We ran PET-MAD-S 1.6 (machine-learned potential) on IrMoO5 [Pmma] and found that its volume is 12 Å³ per atom.

We ran GGA-PBEsol on MnFe5Ni6 [P4/mmm] (-1% biaxial strain in the (001) plane) and found that its volume is 11 Å³ per atom.

We ran GGA-PBEsol on Ge2Zn3As2O2 [I4/mmm] and found that its volume is 15 Å³ per atom.

When HfGeO4 [P2/c] is calculated with SevenNet-l3i5+D3(BJ) (machine-learned potential), the volume is 12 Å³ per atom. In the lab, HfGeO4 (I41/a) shows a volume of 10.34 Å³/atom (diffraction).

When intermetallic PtNiCu [P3m1] is calculated with GGA-PBE, the volume is 13 Å³ per atom.

When fcc Ag is calculated with r²SCAN, the volume is 17 Å³ per atom. Experimentally, it has a volume of 16.87 Å³/atom (diffraction).

When YInAl2As4 [P4/mmm] is calculated with GGA-PBEsol, the volume is 21 Å³ per atom.

We ran SevenNet-0 (machine-learned potential) on Hf3ZrC2N2 [I4/mmm] (ε_biax = -0.75% in the (001) plane) and found that its volume is 12 Å³ per atom.

We ran MACE-MPA-0 (machine-learned potential) on FeB-type YPt [Pnma] and found that its volume is 22 Å³ per atom.

When CrB-type ThPt is calculated with AM05, the volume is 24 Å³ per atom.

When Pt3Fe [P4/mmm] (+0.8% uniaxial strain along [100]) is calculated with MEAM (force field), the volume is 14 Å³ per atom. In the lab, unstrained Pt3Fe (Pm-3m) shows a volume of 14.42 Å³/atom (diffraction).

We ran SevenNet-l3i5 (machine-learned potential) on GeSi2N4 [Imma] (+0.8% biaxial strain in the (001) plane) and found that its volume is 9 Å³ per atom.

When In2GaAlS6 (indium gallium aluminum sulfide) [R3] is calculated with PBE+D3(BJ), the volume is 20 Å³ per atom.

When Cu3BiP2Cl2 [Fmm2] (external pressure of 3 GPa) is calculated with PET-OMAD-S (machine-learned potential), the volume is 19 Å³ per atom.

We ran rev-vdW-DF2 on FeSe (iron selenide) [Cmme] and found that its volume is 18 Å³ per atom. In experiments on FeSe (P4/nmm), the volume is 19.66 Å³/atom (295 K, diffraction).

When chalcopyrite CuInSe2 [I-42d] (+4.5% uniaxial strain along [110]) is calculated with GGA-PBE, the volume is 26 Å³ per atom. Experimentally, unstrained CuInSe2 (I-42d) has a volume of 24.29 Å³/atom (diffraction).

We ran GGA-PBE on TiSnPt2S8 (titanium tin platinum sulfide) [C2/m] (ε_biax = +1.2% in the (001) plane) and found that its volume is 22 Å³ per atom.

We ran r²SCAN on ThRu2 [Fd-3m] and found that its volume is 19 Å³ per atom. In the lab, it shows a volume of 18.67 Å³/atom (diffraction).

When rock salt InN is calculated with GFN1-xTB (tight binding), the volume is 14 Å³ per atom. As measured, InN (P63mc) has a volume of 15.39 Å³/atom (diffraction).

When CoMg5O6 (cobalt magnesium oxide) [P3m1] is calculated with rigid-ion Morse (force field), the volume is 12 Å³ per atom.

We ran PET-OMat-S (machine-learned potential) on MgZnO2 [R-3m] and found that its volume is 10 Å³ per atom.

When Ti3AlN4 (titanium aluminum nitride) [R-3m] is calculated with DFT-LDA, the volume is 9 Å³ per atom.

We ran DFT-LDA on Pb2ZrTiO6 [Pmm2] and found that its volume is 13 Å³ per atom.

We ran GGA-PBEsol on NiCoB2 (nickel cobalt boride) [P2_1/m] and found that its volume is 8 Å³ per atom.

When Zr2Ti2NbN5 [Immm] (+3% biaxial strain in the (100) plane) is calculated with vdW-DF-cx, the volume is 11 Å³ per atom.

When Ni2Te3O9 [P63/m] is calculated with PBE+U, the volume is 16 Å³ per atom.

When ordered AlP0.8As0.2 [R3m] is calculated with PET-MAD-S 1.6+D3(BJ) (machine-learned potential), the volume is 21 Å³ per atom.

When intermetallic NbMo [Pm-3m] is calculated with AM05, the volume is 16 Å³ per atom.

When TaNbCN [Cm] is calculated with rev-vdW-DF2, the volume is 11 Å³ per atom.

We ran GGA-PBEsol on intermetallic CoAl7 [P2/m] (ε_biax = -1.5% in the (001) plane) and found that its volume is 15 Å³ per atom.

When intermetallic YNbNiZn [Pm] is calculated with GGA-PBE, the volume is 18 Å³ per atom.

We ran MACE-MPA-0 (machine-learned potential) on intermetallic Ni4CuAl5 [P-6m2] and found that its volume is 13 Å³ per atom.